First-principles data

| Formula | Symmetry | Case | Functional | Remark | Atomic volume [A^3/atom] | experiment |
|---|---|---|---|---|---|---|
| Li2CdPb | P-6m2, No. 187 | - | SCAN | - | 21.8 | Li2CdPb (F-43m): volume = 19.97 Å³/atom (diffraction) |
| hexagonal CdSe | - | - | PBE+D4 | - | 28.8 | volume = 28.05 Å³/atom (diffraction) |
| NaAg2PS4 | P-421m | - | MACE-MPA-0+D3(BJ) (machine-learned potential) | - | 22.2 | - |
| ordered CdSe0.5Te0.5 | P-4m2, No. 115 | - | Stillinger-Weber (force field) | - | 30.7 | - |
| ZrGeSiN4 | Pm, No. 6 | - | DFT-PBE | - | 13.5 | - |
| ordered Ba0.5Sr0.5ZrO3 | P4/mmm, No. 123 | - | DFT (LDA) | - | 13.9 | - |
| ilmenite-type MnSnO3 | R-3, No. 148 | - | SevenNet-0 (machine-learned potential) | - | 12.6 | volume = 12.02 Å³/atom (diffraction) |
| ZnTe | - | (001)-plane biaxial strain: -1% | LAK | - | 29.9 | unstrained ZnTe (F-43m): volume = 28.08 Å³/atom (diffraction) |
| Ti2TaCo3 | Cm, No. 8 | - | EAM (force field) | - | 14.1 | - |
| RuZr2N3 | P-3m1, No. 164 | - | PET-OMAD-S (machine-learned potential) | - | 10.9 | - |
| ordered In0.5Ga0.25Al0.25N | Pm, No. 6 | - | MACE-MPA-0 (machine-learned potential) | - | 13.4 | - |
| NbP | I4_1md, No. 109 | (001)-plane biaxial strain: +0.75% | DFT-PBEsol | - | 15.7 | - |
| Cr2MoCN2 | Amm2, No. 38 | pressurized to 2 GPa | DFT-PBEsol | - | 8.6 | - |
| TiNbC | P3m1 | -1% biaxial strain in the (0001) plane | PET-OMAD-S (machine-learned potential) | - | 13.1 | - |
| TmNiGe3 | Cmmm, No. 65 | - | DFT-PBE | - | 17.9 | - |
| Fe2PdMn | P3m1, No. 156 | (0001)-plane biaxial strain: -1% | DFT-PBEsol | not the ground state; doubtful | 11.4 | - |
| TaWN2 | P3m1, No. 156 | - | SCAN | - | 12.2 | - |
| Zr2CN | R-3m, No. 166 | (0001)-plane biaxial strain: -0.5% | DFT-PBEsol | - | 12.2 | - |
| CuInO2 | P4/mmm | at 12 GPa | PET-MAD-S 1.6 (machine-learned potential) | - | 10.8 | CuInO2 (R-3m) at ambient pressure: volume = 13.60 Å³/atom (diffraction) |
| BaTi2O5 | C2 | - | DFT-PBE | - | 13.3 | volume = 12.70 Å³/atom (293 K, diffraction) |
| Ti3PtSi4 | Pm | - | DFT-PBE | - | 15.0 | - |
| Ba6CN2Te | P-6m2, No. 187 | - | MACE-MPA-0 (machine-learned potential) | - | 32.0 | - |
| L10 NiFe | P4/mmm | -1.6% uniaxial strain along [001] | DFT-PBEsol | - | 10.7 | unstrained NiFe (P4/mmm): volume = 11.49 Å³/atom (diffraction) |
| MgPbSn2O6 | R3 | - | MACE-MPA-0 (machine-learned potential) | - | 13.4 | - |
| PbSiPAs | R3m | - | DFT (LDA) | - | 22.5 | - |
| ordered LiTa0.5Nb0.5O3 | R3, No. 146 | - | DFT-PBE | - | 11.5 | - |
| antifluorite Mg2Pb | - | - | DFT (r2SCAN) | - | 26.5 | volume = 26.38 Å³/atom (293 K, diffraction) |
| Mo4Mn2TlO17 | P-3m1, No. 164 | - | PBE+U | - | 15.5 | - |
| InWO2 | R-3m | - | DFT-PBEsol | - | 13.1 | - |
| Ru2CoPdSi8 | R-3m, No. 166 | - | DFT-PBEsol | - | 14.6 | - |
| In3PAs2 | C222, No. 21 | - | GFN1-xTB (tight binding) | - | 27.5 | - |
| Zr2RuPtNi2Si4 | C222, No. 21 | - | DFT-PBE | - | 14.9 | - |